Simulation summary

WC predicts that MnSi2 [P4/mmm] has an average DOS within approximately ±0.2 eV of the Fermi level of 0.755 states/eV per atom, a mean Fermi velocity ⟨v$_F$⟩ of 2.443 10⁵ m/s, a spin polarization P close to the Fermi level of -37.73 % and a highest spin magnetic moment among all atomic sites of 0.383 μ_B.

r2SCAN gives B2 RhAl [Pm-3m] (remark: doubtful: two programs disagree under PBEsol) a refractive index at 193 nm of 2.926.

r2SCAN+rVV10 predicts that 3R-tantalum diselenide (at 2 GPa) has a V/N of 21.4 Å³ per atom. Experiment gives TaSe2 (P63/mmc) at ambient pressure a volume of 21.67 Å³/atom (diffraction).

LDA predicts that BaCaBi$_2$O$_4$I$_2$ [Amm2, No. 38] (remark: doubtful: it includes the strain energy of another functional's geometry) has a formation energy of -2.13 eV/atom.